{"formula": "SrInGaSnO6", "sg": "R3", "case": "keeping the SrAlInSnO6 lattice", "xc": "HSE06", "calculated band gap [eV]": 3.57}
{"formula": "In2AlBAs4", "sg": "Amm2", "xc": "vdW-DF3-opt1", "calculated band gap [eV]": 0.00}
{"formula": "VNiC", "sg": "P-62m", "case": "keeping the TiNiC lattice", "xc": "HSE06", "calculated band gap [eV]": 0.00}
{"formula": "Y2PdCuAl4", "sg": "Amm2", "xc": "PBEsol", "calculated band gap [eV]": 0.00}
{"formula": "RbLiO", "sg": "F-43m", "xc": "DD-PBE0", "calculated band gap [eV]": 3.97}
{"formula": "β-PbO", "sg": "Pbcm", "case": "-1% biaxial strain in the (100) plane", "xc": "HSE12", "calculated band gap [eV]": 3.22, "experiment": "unstrained PbO (orthorhombic, Pbcm): band gap 2.67 eV (300 K, indirect)"}
{"formula": "MgSO4", "sg": "Pmn21", "case": "keeping the CdSO4 lattice", "xc": "HSE06", "calculated band gap [eV]": 6.75}
{"formula": "LaHBrI", "sg": "R3m", "xc": "r²SCAN0", "calculated band gap [eV]": 5.48}
{"formula": "WPtHg", "sg": "P4/nmm", "case": "keeping the WPtAg lattice", "xc": "HISS", "calculated band gap [eV]": 0.00}
{"formula": "CaGe4O9", "sg": "C2", "case": "-0.5% isotropic strain within the (010) plane", "xc": "PBE0-1/3", "calculated band gap [eV]": 6.81}
{"formula": "Ti2TaAl", "sg": "Fm-3m", "xc": "LDA (VWN)", "calculated band gap [eV]": 0.00}
{"formula": "AlZr2Ti", "sg": "P4/mmm", "case": "keeping the MgZr2Ti lattice", "xc": "r2SCAN", "calculated band gap [eV]": 0.00}
{"formula": "N", "sg": "C2221", "case": "P = 1 GPa", "xc": "DD-RSH-CAM", "calculated band gap [eV]": 14.62, "experiment": "N2 (Pa-3): optical gap 8.5 eV (film, 6 K, VUV absorption)"}
{"formula": "RbLi2CuSe2", "sg": "I4mm", "xc": "LDA", "calculated band gap [eV]": 2.02}
{"formula": "W2Mo2SSe7", "sg": "P3m1", "xc": "vdW-DF-cx", "calculated band gap [eV]": 0.57}
{"formula": "LuBiO3", "sg": "R3c", "xc": "PBEsol", "calculated band gap [eV]": 3.02}
{"formula": "K2RuO2Cl4", "sg": "I4/mmm", "xc": "GW (G0W0@r²SCAN)", "calculated band gap [eV]": 4.16}
{"formula": "YTlS2", "sg": "R-3m", "case": "keeping the YTlSe2 lattice", "xc": "GLLB-SC", "calculated band gap [eV]": 3.00}
{"formula": "Sc3HfAl8", "sg": "P3m1", "xc": "r2SCAN", "calculated band gap [eV]": 0.00}
{"formula": "WRuPtNi", "sg": "I-4m2", "xc": "HSE06", "calculated band gap [eV]": 0.00}
{"formula": "Ti2SiGe3", "sg": "C2", "xc": "WC", "calculated band gap [eV]": 0.00}
{"formula": "Zn2SCl2", "sg": "P-3m1", "xc": "rVV10", "calculated band gap [eV]": 1.29}
{"formula": "GeSi2", "sg": "I41/amd", "xc": "LDA", "calculated band gap [eV]": 0.37}
{"formula": "Ta2O5", "sg": "Cmmm", "xc": "MVS", "calculated band gap [eV]": 2.95, "experiment": "Ta2O5 (phase not stated): band gap 4.0 eV"}
{"formula": "MgAg2SnS4", "sg": "P-42m", "case": "-1% biaxial strain in the (001) plane", "xc": "r2SCAN", "calculated band gap [eV]": 0.96}
{"formula": "Ba2HFCl2", "sg": "P-4m2", "xc": "r2SCAN", "calculated band gap [eV]": 4.36}
{"formula": "KNa5O2S", "sg": "Cm", "xc": "r2SCAN", "calculated band gap [eV]": 1.51}
{"formula": "MnS2", "sg": "Pa-3", "xc": "PBEsol", "calculated band gap [eV]": 0.00}
{"formula": "Ta2Nb4Mo3W3", "sg": "I4/mmm", "xc": "vdW-DF3-opt2", "calculated band gap [eV]": 0.00}
{"formula": "SrLaGa4", "sg": "I-4m2", "xc": "vdW-DF2", "calculated band gap [eV]": 0.00}
{"formula": "BaPd2Ga", "sg": "R-3m", "xc": "BEEF-vdW", "calculated band gap [eV]": 0.00}
{"formula": "AgC2N3", "sg": "Pnma", "xc": "GAM", "calculated band gap [eV]": 3.77}